{"formula": "BeGeBi2", "sg": "R3m, rhombohedral", "xc": "DFT-HSE06", "theoretical energy band gap [eV]": 0.00}
{"formula": "LaYAl2O6", "sg": "R32, rhombohedral", "case": "biaxially strained by +1.6% in the (0001) plane", "xc": "HSE06@PBE", "theoretical energy band gap [eV]": 6.72}
{"formula": "NaIO2H2", "sg": "Cmcm", "xc": "vdW-DF2", "theoretical energy band gap [eV]": 2.07}
{"formula": "YNbO4 (yttrium niobate)", "sg": "P21, monoclinic", "case": "biaxially strained by -2% in the (001) plane", "xc": "GW (G₀W₀@PBE)", "theoretical energy band gap [eV]": 4.09, "experiment": "unstrained YNbO4 (C2/c): optical gap 4.3 eV (luminescence excitation spectrum)"}
{"formula": "InBr (indium(I) bromide)", "sg": "Pm-3m, cubic", "xc": "DFT (LDA)", "theoretical energy band gap [eV]": 0.45, "experiment": "InBr (Cmcm): band gap 2.13 eV (an indirect exciton gap, at 2 K, by wavelength-modulated absorption, on a single crystal)"}
{"formula": "LiBS2 (lithium metathioborate)", "sg": "P3m1, trigonal", "xc": "PBE0@PBE", "theoretical energy band gap [eV]": 2.39}
{"formula": "zinc-blende titanium carbide", "sg": "F-43m, cubic", "xc": "RPBE", "theoretical energy band gap [eV]": 0.52}
{"formula": "CdTe (cadmium telluride)", "case": "biaxially strained by -0.5% in the (110) plane", "xc": "GW (G₀W₀@PBE)", "theoretical energy band gap [eV]": 1.46, "experiment": "unstrained CdTe (F-43m): band gap 1.4 eV (298 K, direct)"}
{"formula": "Ga3AlAs4", "sg": "P-4m2, tetragonal", "case": "biaxially strained by -1% in the (001) plane", "xc": "DFT-PBE", "theoretical energy band gap [eV]": 0.57, "experiment": "Ga0.75Al0.25As (alloy, F-43m): band gap 1.81 eV (film, 300 K, direct, reflectivity)"}
{"formula": "HgCdSeTe", "sg": "R3m, rhombohedral", "case": "with the lattice vectors of HgZnSeTe", "xc": "DFT (LDA)", "theoretical energy band gap [eV]": 0.00}
{"formula": "PbSi7C8", "sg": "P3m1, trigonal", "case": "ε_[0001] = -0.75%, uniaxial", "xc": "DFT (LDA)", "remark": "doubtful: the gap is so narrow that the bands may be crossed or inverted", "theoretical energy band gap [eV]": 0.10}
{"formula": "BaTiO3 (barium titanate)", "sg": "Amm2, orthorhombic", "case": "+2% biaxial strain in (010), no Poisson relaxation", "xc": "DFT-HSE06", "theoretical energy band gap [eV]": 3.70, "experiment": "unstrained BaTiO3 (tetragonal, P4mm): band gap 3.3 eV"}